[rSCAN] L12 TiRh3, +3% [001] uniaxial strain: density of states within about 0.2 eV of the Fermi level = 0.903 states/eV per atom, mean Fermi velocity = 4.136 10⁵ m/s, energy relative to the unstrained cell = 9.802 meV/atom, uniaxial stress, positive in tension = 7.590 GPa
[r2SCAN meta-GGA] Cd2Zn2S3Se (R3m): volume = 23.2 Å³ per atom
[PET-OMat-S+D3(BJ) (machine-learned potential)] HfCl2IBr (Pc): volume = 32.6 Å³ per atom
[BLYP] V3Mo2Pd (P4/mmm) (remark: doubtful: it includes the strain energy of another functional's geometry): energy of formation = -0.09 eV per atom
[MACE-MPA-0 (machine-learned potential)] CsNa2Bi (Pmmn), -0.5% [010] uniaxial strain: energy relative to the unstrained cell = 0.028 meV/atom, uniaxial stress, positive in tension = -0.046 GPa
[DFT (PBEsol)] ordered Hg0.25Cd0.75S (R3m), using the HgZn3S4 cell parameters (remark: without LO-TO splitting): top optical phonon = 388 cm⁻¹
[TPSS] RuB2-type OsB2, +1% equibiaxial strain in (001): density of states within about 0.2 eV of the Fermi level = 0.205 states/eV per atom, energy relative to the unstrained cell = 3.695 meV/atom, mean in-plane stress, positive in tension = 6.517 GPa
[r2SCAN meta-GGA] ScTe (P-6m2): resistivity at 300 K = 61.9 μΩ cm
[r2SCAN meta-GGA] TaCrSiC3 (P3m1): net moment = 0.40 μB per atom
[r2SCAN meta-GGA] Sc2Se3 (Pnma), +4.5% equibiaxial strain in (001) (remark: without LO-TO splitting): top optical phonon = 270 cm⁻¹
[DFT-LDA] CsK2InCl6 (R3), +1% equibiaxial strain in (0001): volume = 31.0 Å³ per atom
[DFT (PBEsol)] CsScSTe (R3m) (remark: without LO-TO splitting): top optical phonon = 279 cm⁻¹
[r2SCAN meta-GGA] La2O3 (Pbcn): lowest optical phonon at the zone centre (negative if imaginary) = 63.22 cm⁻¹, mean electronic relative permittivity = 4.289, long-wavelength refractive index (mean over directions) = 2.071 [observed: La2O3 (P-3m1): electronic permittivity = 4 (refractive index squared), refractive index = 2.03 (at 589 nm)]
[revTPSS] D022 NbPd3 (I4/mmm), under +1.8% shear between [110] and [001]: density of states within about 0.2 eV of the Fermi level = 0.467 states/eV per atom, mean Fermi velocity = 4.552 10⁵ m/s
[r²SCAN+rVV10+SOC] ordered Cs0.5Rb0.5Br (R-3m): energy of formation = -2.16 eV per atom
[r2SCAN meta-GGA] ZnTl2SnAs4 (I-42m): computed band gap = 0.00 eV
[DFT-LDA] ordered Mg0.25Cd0.75S (P3m1), -1.5% [0001] uniaxial strain: volume = 23.4 Å³ per atom
[mBEEF] Ag2GaBSe2S2 (C2): energy of formation = -0.36 eV per atom
[HSE06 hybrid DFT] TaVGe (Fmmm): lowest optical phonon at the zone centre (negative if imaginary) = 73.50 cm⁻¹
[r2SCAN meta-GGA] Hf2Zr2TiCrN6 (C2) (remark: not the ground state): volume = 11.1 Å³ per atom
[r2SCAN meta-GGA] LiSr2AgO4 (P4/mmm), -3% [001] uniaxial strain: energy relative to the unstrained cell = 6.526 meV/atom, uniaxial stress, positive in tension = -5.100 GPa
[DFT (PBEsol)] BaRu2Cd (R-3m): bulk modulus = 78 GPa
[MACE-MPA-0 (machine-learned potential)] Cu2CdSnSTe3 (Cm), at 1.5 GPa: volume = 27.7 Å³ per atom
[HSE06 hybrid DFT] BaMg3La2 (P4/mmm), -3% [110] uniaxial strain: density of states within about 0.2 eV of the Fermi level = 0.815 states/eV per atom, energy relative to the unstrained cell = 4.731 meV/atom, uniaxial stress, positive in tension = -1.297 GPa
[DFT (PBEsol)] BiNbO4 (I41/a): lowest optical phonon at the zone centre (negative if imaginary) = 70.86 cm⁻¹, mean electronic relative permittivity = 6.468, long-wavelength refractive index (mean over directions) = 2.543, birefringence (extraordinary less ordinary index) = -0.142
[r2SCAN meta-GGA] stannite-type Cu2CoSnS4 (remark: not the ground state): volume = 19.4 Å³ per atom [observed: volume = 19.63 Å³/atom (diffraction)]
[r2SCAN meta-GGA] Ga2S3 (Imm2), +1% equibiaxial strain in (001): volume = 22.1 Å³ per atom [observed: unstrained Ga2S3 (Cc): volume = 21.34 Å³/atom (294 K, diffraction)]
[LAK] Sc2HfCu (P4/mmm), +1% uniaxial strain along [001]: density of states within about 0.2 eV of the Fermi level = 0.988 states/eV per atom, mean Fermi velocity = 2.908 10⁵ m/s
[HSE06 hybrid DFT] BaAuSeF (P4/nmm): computed smallest direct gap = 1.337 eV
[r²SCAN50] SnO2 (C2/m): computed smallest direct gap = 6.679 eV [observed: SnO2 (P42/mnm): band gap = 3.6 eV (n-type)]
[vdW-DF2] KScC2O6 (R-3): energy of formation = -2.36 eV per atom
[DFT (PBEsol)] TaVC2 (Pmmn): bulk modulus = 325 GPa